DFT results

| crystal | space group | case | functional | result | experiment |
|---|---|---|---|---|---|
| GeO4Si | P2_1/c, no. 14 | uniaxial [010] strain of -0.5% | DFT (PBEsol) | electron effective mass 0.36 m_e | - |
| Ba2Sb2O5 | P21/c | +1% biaxial strain in the (001) plane | DFT (PBE) | electron effective mass 0.56 m_e | - |
| full-Heusler AlRu2Ti | - | - | DFT (PBE) | enthalpy of formation -0.7 eV per atom | - |
| wurtzite indium(III) phosphide | P6_3mc, no. 186 | - | PBEsol0 | theoretical minimum direct band gap 2.094 eV | InP (P63mc): band gap = 1.42 eV (nanostructure, 300 K, photoluminescence) |
| AuPd | R-3m, no. 166 | - | revPBE | D(E) averaged from about 0.2 eV below to about 0.2 eV above E_F 0.631 states/eV per atom; average Fermi velocity 5.222 10⁵ m/s | - |
| CaSb2Zn2 | P-3m1, no. 164 | 4 GPa | DFT (PBE) | D(E) averaged from about 0.2 eV below to about 0.2 eV above E_F 0.043 states/eV per atom | - |
| O11S2V2 | C2/c, no. 15 | - | PBE+U | enthalpy of formation -2.0 eV per atom | - |
| Pb4SSe4TeZn2 | Amm2, no. 38 | - | DFT (PBEsol) | enthalpy of formation -0.4 eV per atom | - |
| BiLi2NbO6 | R-3, no. 148 | -1% (11-20) biaxial strain | PET-MAD-S 1.6 (machine-learned potential) | energy difference ΔE with respect to the unstrained lattice 2.026 meV/atom; average in-plane stress (tensile positive) -2.942 GPa | - |
| h-BN | P63/mmc | +0.5% uniaxial strain along [1-100] | DFT-LDA | energy difference ΔE with respect to the unstrained lattice 0.592 meV/atom; uniaxial stress σ (positive in tension) 4.446 GPa | - |
| germanium(II) sulfide | - | 2D slab, in-plane ε_xx = ε_yy = -0.75% | HSE06@PBE | E_vac − E_VBM 5.4 eV | - |
| CoPt2NiSi4 | Pm | - | DFT-LDA | average volume per atom 13 Å³ per atom | - |